{"formula": "Sc5Si2Sb", "sg": "Fmmm", "case": "neutral vacant Sc site (VSc) (4-fold site), 32-site supercell, all Δμ = 0 relative to the elemental phases", "xc": "DFT-r2SCAN", "defect formation energy [eV]": 1.55}
{"formula": "Mg3Nb6O11", "sg": "P-3m1", "case": "Co on the Nb site (CoNb), sublattice concentration 1/12", "xc": "DFT-HSE06", "theoretical maximum gap around the Fermi energy [eV]": 0.775, "theoretical energy separation between the highest filled and lowest empty states [eV]": 0.775, "total magnetization of the cell [μ_B]": 2, "maximum spin magnetic moment on a single atom [μ_B]": 2.214}
{"formula": "MgMoO4", "sg": "P4/nbm", "xc": "DFT-PBEsol", "formation energy [eV per atom]": -2.26, "expt.": "MgMoO4 (C2/m): formation enthalpy -1400 kJ/mol (298 K, Kubaschewski's thermochemical tables)"}
{"formula": "Mg7Zn2Al2", "sg": "C2/m", "case": "(100) slab, 10.6-Å-thick slab", "xc": "DFT-r2SCAN", "near-Fermi-level density of states (DOS, window half-width ≈ 0.2 eV) [states/eV per atom]": 0.393}
{"formula": "Sc3RhPt3", "sg": "R-3", "case": "Zr substituting for Sc, 16.7% Zr", "xc": "r2SCAN+SOC", "near-Fermi-level density of states (DOS, window half-width ≈ 0.4 eV) [states/eV per atom]": 0.494}
{"formula": "SrHOBr", "sg": "P6_3mc", "case": "(11-20) slab, 10.4-Å-thick slab", "xc": "HISS", "theoretical E_gap [eV]": 6.02}
{"formula": "Fe7Pt3Ni2", "sg": "P2/m", "case": "neutral Ni vacancy, 24-atom cell, from the pure elements", "xc": "PET-OMat-S (machine-learned potential)", "defect formation energy [eV]": 1.80}
{"formula": "YGa3Al2", "sg": "P-3m1", "case": "(10-10) surface, 11.7 Å film", "xc": "DFT-PBEsol", "near-Fermi-level density of states (DOS, window half-width ≈ 0.2 eV) [states/eV per atom]": 0.409}
{"formula": "LaIrAl3", "case": "thin (100)-oriented layer, ≈9-Å-thick layer", "xc": "DFT-PBEsol", "theoretical E_gap [eV]": 0.00}
{"formula": "LaIrSiN", "sg": "P4/nmm", "case": "P on the N site (PN), sublattice concentration 1/8", "xc": "HSE12s+SOC", "near-Fermi-level density of states (DOS, window half-width ≈ 0.4 eV) [states/eV per atom]": 0.219}
{"formula": "Sc2HfB6", "sg": "P6/mmm", "case": "neutral vacant Sc site (VSc), 27-site supercell, all Δμ = 0 relative to the elemental phases", "xc": "r2SCAN+SOC", "defect formation energy [eV]": 5.29}
{"formula": "Fe3Co5", "sg": "P3m1", "case": "(11-20) slab, 4.9-Å-thick slab", "xc": "DFT-PBEsol", "remark": "doubtful: the cells may differ in a second way, such as a distortion that only some of them made, so their differences needn't come from the stated change", "near-Fermi-level density of states (DOS, window half-width ≈ 0.2 eV) [states/eV per atom]": 1.050, "spin polarization around the Fermi energy [%]": -69.22, "maximum spin magnetic moment on a single atom [μ_B]": 2.922}
{"formula": "Zr2ZnGa3", "sg": "R-3m", "case": "Hf on the Zr site (HfZr), sublattice concentration 1/8", "xc": "DFT-r2SCAN", "ΔE_sub [eV]": 0.38}
{"formula": "Hf2Ge", "sg": "I4/mcm", "case": "Li on the Ge site (LiGe), sublattice concentration 1/8", "xc": "r2SCAN+SOC", "remark": "doubtful: it includes the strain energy of another functional's geometry", "ΔE_sub [eV]": 3.05}
{"formula": "In3SbTe2", "sg": "Immm", "case": "(100) slab, 8.6-Å-thick slab", "xc": "DFT-HSE06", "theoretical E_gap [eV]": 0.00}
{"formula": "TaFeTe2", "sg": "P3m1", "case": "sheet, 2 layers", "xc": "TASK", "magnetic moment per atom [Bohr magnetons per atom]": 0.25}
{"formula": "LiSi2As3", "sg": "Imm2", "xc": "DFT-PBEsol", "bulk modulus K [GPa]": 55}
{"formula": "GaAlBi2", "sg": "R3m", "case": "(11-20) slab, 4.5-Å-thick slab", "xc": "DFT-r2SCAN", "conduction band minimum below the vacuum level [eV]": 3.64}
{"formula": "Ti2MoPd", "sg": "Fm-3m", "case": "neutral vacant Pd site (VPd), 32-site supercell, all Δμ = 0 relative to the elemental phases", "xc": "optB86b-vdW", "remark": "doubtful: it includes the strain energy of another functional's geometry", "defect formation energy [eV]": 3.42}
{"formula": "PdNi5", "sg": "P-6m2", "case": "(11-20) surface, 7.6 Å film", "xc": "HISS", "remark": "doubtful: it includes the strain energy of another functional's geometry", "surface energy per unit area [J/m^2]": 0.79}
{"formula": "ScAu8Ga2", "sg": "C2/m", "xc": "DFT-r2SCAN", "theoretical E_gap [eV]": 0.00}
{"formula": "TiW3", "sg": "Fm-3m", "case": "neutral vacant Ti site (VTi), 32-atom supercell, W-rich conditions", "xc": "DFT-PBEsol", "defect formation energy [eV]": 3.57}
{"formula": "CaLa2Ni4Ga2", "sg": "C2/m", "xc": "BEEF-vdW", "remark": "doubtful: it includes the strain energy of another functional's geometry", "formation energy [eV per atom]": -0.45}
{"formula": "YbRu2Ge2", "sg": "I4/mmm", "case": "(100) slab, 10.5-Å-thick slab", "xc": "DFT-r2SCAN", "average nearest-neighbour interatomic distance [Å]": 2.556, "geometric slab thickness excluding atomic radii [Å]": 8.625, "minimum nearest-neighbour distance [Å]": 2.386}
{"formula": "Ti2CrZn", "sg": "P4/mmm", "case": "(110) surface, 6.5 Å film", "xc": "vdW-DF2", "near-Fermi-level density of states (DOS, window half-width ≈ 0.2 eV) [states/eV per atom]": 1.435}
{"formula": "SrPdCuAsSb", "sg": "P4/nmm", "xc": "DFT-HSE06", "theoretical E_gap [eV]": 0.00}
{"formula": "TaIr7", "sg": "Fm-3m", "case": "neutral Ta-on-Ir antisite (TaIr) (next to 12 Ir), supercell size: 32 atoms", "xc": "DFT-r2SCAN", "near-Fermi-level density of states (DOS, window half-width ≈ 0.4 eV) [states/eV per atom]": 0.711}
{"formula": "In4Ga4As3Sb5", "sg": "Pmm2", "case": "neutral vacant Sb site (VSb) (site 5 of 5), 32-site supercell, all Δμ = 0 relative to the elemental phases", "xc": "WC", "remark": "doubtful: it includes the strain energy of another functional's geometry", "defect formation energy [eV]": 2.12}
{"formula": "Nb5W3", "sg": "P4/mmm", "xc": "r2SCAN+SOC", "volume per atom [Å³ per atom]": 17.1}
{"formula": "BaCuGe3", "sg": "I4mm", "case": "(100) slab, 6.8-Å-thick slab", "xc": "DFT-r2SCAN", "work function Φ [eV]": 3.69}
{"formula": "In3Te4", "sg": "R-3m", "case": "Au on the In site (AuIn) (site 2 of 2), sublattice concentration 1/12", "xc": "DFT-r2SCAN", "remark": "doubtful", "near-Fermi-level density of states (DOS, window half-width ≈ 0.4 eV) [states/eV per atom]": 0.292}
{"formula": "BeZn3SeS3", "sg": "R3m", "xc": "DFT-HSE06", "bulk modulus K [GPa]": 76}